Computed values

1. orthorhombic Sc2InN3 (Immm): PET-MAD-S 1.6 (machine-learned potential) volume 11.8 A^3/atom
2. monoclinic LuTaSe4 (P2/c): r²SCAN+D3(BJ) harmonic average of the effective mass of holes over crystal directions 0.329 m_e
3. hexagonal LuRh3B2 (P6/mmm): r2SCAN mass per unit volume 10.87 g/cc, average distance from each atom to its closest neighbor 2.342 Å, unit-cell edge length a 5.352 Å, c lattice constant 3.111 Å, average distance from the Lu site to its 20 nearest neighbors 3.095 Å
4. cubic MgTe (F-43m): PBEsol volume 33.4 A^3/atom [observed: MgTe (P63mc): volume 32.42 Å³/atom (diffraction)]
5. AuAl (P63/mmc): LAK volume 18.9 A^3/atom
6. monoclinic Fr2Na3Br2Cl3 (Cm): PBEsol transverse elastic wave velocity in the polycrystal 1.411 km/s, θ_D from the mean sound velocity 147.6 K
7. trigonal Rb2LiIrBr6 (P-3m1), -2.4% (11-20) biaxial strain: r2SCAN ε_s 7.5
8. Lu2HfIr3Co3In3 (Imm2): optB88-vdW (remark: not the ground state) magnetization M 0.10 μB/atom
9. rhombohedral RbFeF6 (R-3m): RS-DDH max. atomic spin moment m_s 2.795 μ_B
10. tetragonal SrAlSn3 (I4mm): r2SCAN softest optical mode frequency at q = 0 (negative if unstable) 48.30 cm^-1
11. orthorhombic Si4GeSn3 (Cmm2): r2SCAN N(E) within ~0.2 eV of E_F 0.016 states/eV per atom
12. trigonal LaAgCdP2 (P3m1): SCAN+rVV10 formation energy from the elements -0.81 eV/atom
13. hexagonal SnPtMo2S8 (P-6m2): HSE06+D3(BJ) formation energy from the elements -0.47 eV/atom
14. tetragonal MgPb2ZnSe4 (P-42m): PBEsol volume 30.8 A^3/atom
15. rhombohedral PbCd5S6 (R3): optPBE-vdW volume 27.8 A^3/atom
16. monoclinic Na3LiSr2O4 (Cm): r2SCAN m_e* 0.41 m_e
17. rhombohedral Mg2Ga2O5 (R3m): LDA calculated smallest direct gap 2.663 eV
18. tetragonal Sr2GaO4 (I4/mmm): HSE06 (remark: without LO-TO splitting) ω_max(Γ) 586 cm^-1
19. tetragonal Ba4CaO5 (I4/m): SevenNet-l3i5 (machine-learned potential) isotropic shear modulus μ (Hill approximation) 37.25 GPa, modulus of elasticity (Hill average) 94.73 GPa, elastic stiffness coefficient c11 119.0 GPa, elastic stiffness coefficient c12 45.75 GPa, elastic stiffness coefficient c13 43.59 GPa, elastic stiffness coefficient c33 117.5 GPa
20. Ca2CuO3 (Immm), +2% biaxial strain in the (100) plane: vdW-DF-cx calculated bandgap 0.00 eV [observed: unstrained Ca2CuO3 (Immm): band gap 1.7 eV (electron spectroscopy)]
21. tetragonal Hg2SnSiAs4 (I-4): LDA (remark: doubtful: it includes the strain energy of another functional's geometry) formation energy from the elements 0.00 eV/atom
22. cubic Sc2AlTl (Fm-3m): MS2 N(E) within ~0.2 eV of E_F 0.616 states/eV per atom, ⟨v_F⟩ 3.153 10⁵ m/s
23. tetragonal Ta5Nb3 (P4/mmm): PBEsol N(E) within ~0.2 eV of E_F 1.353 states/eV per atom
24. tetragonal CsAgCl2 (P4/nmm): HSE06 volume 32.6 A^3/atom [observed: CsAgCl2 (Cmcm): volume 29.84 Å³/atom (diffraction)]
25. rhombohedral Cd3MgS3Se (R3m): PET-OMat-S (machine-learned potential) (remark: without LO-TO splitting) ω_max(Γ) 311 cm^-1
26. tetragonal Ag2CdSnS4 (I-42m), in the Ag2ZnSnS4 lattice: LDA calculated smallest direct gap 0.268 eV
27. monoclinic Pb2HgS3 (C2/m): PBEsol (remark: without LO-TO splitting) ω_max(Γ) 279 cm^-1
28. Nb5Ir (Cmmm): LDA N(E) within ~0.2 eV of E_F 0.580 states/eV per atom
29. trigonal In6P3BiSb2 (P3m1): HISS volume 30.0 A^3/atom
30. tetragonal ZrAl2Ga (P4/mmm): r2SCAN formation energy from the elements -0.50 eV/atom
31. tetragonal Li2TlGaS4 (I-4): PBEsol ε_s 9.7
32. rhombohedral MoSeTe (R3m), -1.5% (0001) biaxial strain: r²SCAN+rVV10 strain energy 6.331 meV atom⁻¹, avg. in-plane stress (+ = tension) -2.881 GPa